First-principles data

MgCoO₂ in C2/c, no. 15 was studied in r2SCAN+U, where its max. atomic moment equals 2.60 μ_B, its magnetization equals 0.00 T and its energetic preference for ferromagnetism over the lowest-lying alternative ordering equals -33.3 meV per magnetic atom. Within r²SCAN, calcium (Ca) in Pm-3n, no. 223 is found to have a ΔEf of 0.04 eV/atom. EuY₃S₄ in Pmmm, no. 47 was studied in r²SCAN, where its G-modulus equals 49 GPa and its E equals 124 GPa. Within DD-r2SCANH, Na₂LiPS₄ in P-42m, no. 111 is found to have a computed electronic band gap of 6.58 eV. Hf₂RuAu₂ in I4/mmm, no. 139 was studied in r²SCAN, where its density equals 15.82 g/cc, its energy relative to competing phases equals 62 meV atom⁻¹, its atomization energy per atom equals 5.81 eV/atom and its DOS at the Fermi level equals 0.40 per eV per atom. RaBiO2I in I41/amd was studied in r2SCAN+rVV10, where its total magnetic moment per atom equals 0.00 μB/atom. CdRu2O4 in I41/amd was studied in r²SCAN, where its total magnetic moment per atom equals 0.29 μB/atom. Within r²SCAN, CaIn₂As₂ in P6₃/mmc, no. 194 is found to have a volume per atom of 26.8 Å³ per atom. thorium nitride fluoride (ThNF) in F-43m, no. 216 was studied in HSE06, where its computed electronic band gap equals 4.73 eV. As measured, ThNF (R-3m) has a band gap of 3.0 eV (approximate experimental value). PdGeTeO₆ in P312, no. 149 was studied in r²SCAN, where its max. atomic moment equals 1.36 μ_B, its magnetization equals 0.00 T and its energetic preference for ferromagnetism over the lowest-lying alternative ordering equals -42 meV per magnetic atom. Within r²SCAN, MnZr₂N₃ in Immm, no. 71 is found to have a ΔEf of -1.45 eV/atom. KMoReO₆ in F-43m, no. 216 was studied in r²SCAN, where its total magnetic moment per atom equals 0.00 μB/atom.